Simulation summary

HISS gives LuMn2Sn2 [I4/mmm] (remark: not the ground state) a total magnetic moment per atom of 0.00 Bohr magnetons per atom. DFT-PBEsol gives cubic Ba2 Co1 O6 Os1 [Fm-3m, no. 225] (remark: not the ground state) an E_f of -1.89 eV atom⁻¹. TM predicts that rhombohedral Al1 B1 Sb2 [R3m, no. 160] has a D(E) averaged from about 0.2 eV below to about 0.2 eV above EF of 0.035 states/eV per atom. MACE-MPA-0 (machine-learned potential) predicts that tetragonal Co2 In1 Mn1 N1 [P4/mmm, no. 123] has a compression modulus of 174 GPa. DFT-r2SCAN predicts that trigonal Al2 Au2 Sn1 [P3m1, no. 156] (in the Ga2Au2Sn lattice) has a D(E) averaged from about 0.2 eV below to about 0.2 eV above EF of 0.410 states/eV per atom. MS0 gives C12H8N2O4 [P-1] an effective mass of electrons of 0.99 m_e. DFT-PBEsol predicts that tetragonal Co4 Ge1 Sc5 [P4/mmm, no. 123] (remark: without LO-TO splitting) has a highest optical phonon frequency at Γ of 315 1/cm. DFT-PBEsol predicts that Li3PO4 [Pnma] (+1% biaxial strain in the (010) plane) has a minimum optical phonon frequency ω_min at the Γ point (imaginary modes negative) of 88.22 1/cm. Experiment gives Cu1 Nb1 O3 (C2/m) a volume of 13.54 Å³/atom (diffraction). MACE-MPA-0 (machine-learned potential) predicts that monoclinic Cu1 Nb1 O3 [P2_1/c, no. 14] has a mean atomic volume of 11.6 A^3/atom. Experimentally, unstrained CoGa (Pm-3m) has a volume of 11.92 Å³/atom (diffraction). AM05 gives CsCl-type CoGa (+1.5% (111) biaxial strain) a mean atomic volume of 11.7 A^3/atom. PET-MAD-S 1.6+D3(BJ) (machine-learned potential) gives orthorhombic ordered Mg0.5Zn0.5Te [Pmn2_1, no. 31] (+2% uniaxial deformation along [100]) an energy difference ΔE with respect to the unstrained lattice of 1.742 meV atom⁻¹ and a uniaxial tensile stress (negative in compression) of 0.909 GPa. PET-OMat-S (machine-learned potential) gives tetragonal ordered Cd0.2Mg0.8S0.4Se0.6 [I-4m2, no. 119] a second-order elastic constant C44 of 23.95 GPa, a ν (Hill average) of 0.343, a polycrystalline longitudinal sound velocity of 4.642 km s⁻¹, an aggregate shear-wave velocity VS of 2.268 km s⁻¹ and an elastic Debye temperature θD of 256.4 K. DFT-r2SCAN predicts that tetragonal N1 Pu1 Te1 [P4/nmm, no. 129] (+3% biaxial strain in (001), no Poisson relaxation) has a calculated energy band gap of 0.00 eV. rVV10 gives C22H12S2 [P21] (+4.5% shear strain between [010] and [100]) a σ_shear of 0.265 GPa. PET-OMat-S (machine-learned potential) gives MnP-type WP (sheared by +5.4% between the [001] and [100] axes) an energy difference ΔE with respect to the unstrained lattice of 19.50 meV atom⁻¹ and a σ_shear of 7.822 GPa. DFT-HSE06 predicts that trigonal Cd3 Mg3 Se4 Te2 [P3m1, no. 156] has a calculated minimum direct band gap of 1.418 eV and a hole effective mass (harmonic mean over directions) of 0.370 m_e.